{"compound": "Ni8Al", "space_group": "I4/mmm", "method": "r²SCAN", "unit cell dimension a [angstrom]": 7.415, "c [angstrom]": 3.505}
{"compound": "SrSc2TiO6", "space_group": "Pmn21", "system": "K substituting for Sr, 1 in 4", "method": "PBEsol", "total spin moment per cell [μB]": 1, "maximum spin magnetic moment on a single atom [μB]": 0.431}
{"compound": "Ga3Al19In2Sb24", "space_group": "P3", "system": "distant dopant pair", "method": "r²SCAN+D3(BJ)-ATM", "pair interaction energy (negative = attractive) [eV]": -0.003}
{"compound": "TiTa5Al2C4", "space_group": "P3m1", "system": "Hf substituting for Ti, 1 in 4", "method": "r²SCAN+SOC", "density of electronic states g(E) within roughly 0.4 eV on either side of the Fermi level [states/eV per atom]": 0.274}
{"compound": "TaW2SnS8", "space_group": "Cm", "system": "sheet, 1 layer", "method": "r²SCAN+D3(BJ)", "cleavage energy [J m-2]": 0.42}
{"compound": "Hf6Fe5Ni", "space_group": "Immm", "system": "neutral hafnium antisite on the iron site (Hf_Fe) (site 2 of 3), supercell of 24 atoms", "method": "r²SCAN", "average outward movement of the atoms coordinating the defect site [angstrom]": 0.094, "maximum host-atom displacement [angstrom]": 0.102}
{"compound": "ZrTiSe2Te2", "space_group": "P3m1", "system": "tellurium-site bromine (Br_Te) (next to 3 Ti), 1/8 substitution", "method": "r²SCAN+D3(BJ)", "unit cell dimension a [angstrom]": 3.770, "c [angstrom]": 12.82, "⟨d_NN⟩ (dopant site, 3-fold coordination) [angstrom]": 2.720, "volumetric strain based on volume per atom [%]": -0.601}
{"compound": "Y2Pt3PdGa4", "space_group": "C222", "system": "gallium-site aluminum (Al_Ga) (site 2 of 3), 1/12 substitution", "method": "PET-OMAD-S (machine-learned potential)", "ΔE_sub [eV]": -0.42}
{"compound": "YbZnSn", "space_group": "P63mc", "method": "r²SCAN", "remark": "doubtful", "density of electronic states g(E) within roughly 0.2 eV on either side of the Fermi level [states/eV per atom]": 1.703}
{"compound": "Ti2FeRh5B2", "space_group": "P4/mbm", "system": "neutral Rh vacancy (4-fold site), 40-atom cell", "method": "r²SCAN+rVV10", "density of electronic states g(E) within roughly 0.4 eV on either side of the Fermi level [states/eV per atom]": 0.596, "maximum spin magnetic moment on a single atom [μB]": 3.424}
{"compound": "Sr2ZrTaO6", "space_group": "Fm-3m", "method": "r²SCAN+D3(BJ)-ATM", "mean atomic volume [Å3/atom]": 13.6}
{"compound": "LaPd9In2", "space_group": "P4/mmm", "system": "neutral Pd vacancy (site 1 of 4), 24-atom cell, from the pure elements", "method": "PBEsol", "formation energy E_f [eV]": 1.30}
{"compound": "Rb2TaF2Br4", "space_group": "C2/m", "system": "(1 1 0) facet, thickness t = 17.8 Å", "method": "PBEsol", "work function φ [eV]": 3.52}
{"compound": "Al3As2Sb", "space_group": "Pmn21", "system": "aluminum-site beryllium (Be_Al) (next to 4 As), 1/12 substitution", "method": "r²SCAN", "unit cell dimension a [angstrom]": 4.035, "lattice constant b [angstrom]": 12.40, "c [angstrom]": 5.839, "⟨d_NN⟩ (dopant site, 4-fold coordination) [angstrom]": 2.326, "volumetric strain based on volume per atom [%]": -2.333}
{"compound": "Ti2PtPd", "space_group": "Cmmm", "system": "neutral titanium vacancy (V_Ti), pure-element reservoirs, 32-atom supercell", "method": "PBEsol", "formation energy E_f [eV]": 2.13}
{"compound": "WRu4Al3", "space_group": "I4/mmm", "method": "PBEsol", "density of electronic states g(E) within roughly 0.2 eV on either side of the Fermi level [states/eV per atom]": 0.342, "G_Hill [GPa]": 130.7, "Young's modulus E in the Hill approximation [GPa]": 334.1, "elastic constant C11 [GPa]": 431.8, "elastic constant C12 [GPa]": 161.0, "elastic constant C13 [GPa]": 163.3}
{"compound": "Nb3MoCo2Cu2", "space_group": "P4mm", "method": "HSE06", "density of electronic states g(E) within roughly 0.4 eV on either side of the Fermi level [states/eV per atom]": 0.695}
{"compound": "RbAuCdS2", "space_group": "Pcca", "system": "neutral S vacancy, 40-atom cell", "method": "r²SCAN+D3(BJ)", "theoretical widest band gap in the vicinity of the Fermi level [eV]": 2.309, "theoretical electronic gap between occupied and empty levels [eV]": 2.309, "experiment": "undoped RbAuCdS2 (orthorhombic): band gap 2.81 eV"}
{"compound": "Y3IrNi2Al3", "space_group": "P31m", "system": "neutral aluminum interstitial (Al_i), pure-element reservoirs, 27-atom supercell", "method": "r²SCAN", "remark": "doubtful: a label or description may not fit the structure that was computed", "formation energy E_f [eV]": 0.76}
{"compound": "Y5NiTe4", "space_group": "I4/m", "method": "r²SCAN", "mean atomic volume [Å3/atom]": 28.5}
{"compound": "Pt2Si3", "space_group": "P63/mmc", "system": "Co substituting for Si (4-fold site), 1 in 18", "method": "r²SCAN+rVV10", "ΔE_sub [eV]": 1.30}
{"compound": "MnCO3", "space_group": "P2/c", "system": "carbon-site tin (Sn_C), 1/6 substitution", "method": "HSE06", "remark": "not the ground state", "ΔE_sub [eV]": 1.76}
{"compound": "Heusler Co2FeSi", "method": "r²SCAN", "density of electronic states g(E) within roughly 0.4 eV on either side of the Fermi level [states/eV per atom]": 0.335, "spin polarization near E_F [%]": -14.93, "maximum spin magnetic moment on a single atom [μB]": 3.090, "experiment": "ordered moment 2.6 μB (L2_1 full Heusler, for Fe, 300 K, XMCD at L2)"}
{"compound": "La3Pt2NiSn3", "space_group": "P-62m", "system": "(10-10) facet, thickness t = 19.7 Å", "method": "r²SCAN", "theoretical band gap [eV]": 0.00}